DFT results

When W2IrNi [Pmm2] (+3% uniaxial strain along [100], other dimensions held) is calculated with DFT (r2SCAN) (remark: without LO-TO splitting), the maximum zone-center phonon frequency (no LO-TO splitting) is 217 1/cm. We ran DFT-PBEsol on ordered Sn0.2Si0.8C [Imm2] and found that its reciprocal of the direction-averaged inverse hole effective mass is 0.585 m_e, its VRH shear modulus G is 158.1 GPa, its E_VRH is 375.8 GPa, its VRH Poisson's ratio is 0.189 and its empirically predicted hardness H_V is 23.87 GPa. We ran DFT-PBEsol on Fe2MnPd [Cmmm] (remark: not the ground state) and found that its atomic volume is 12.5 A^3/atom. We ran BEEF-vdW on Cu3Au-type Pt3Ti and found that its atomic volume is 15.6 A^3/atom. Measurements on it find a volume of 14.80 Å³/atom (diffraction).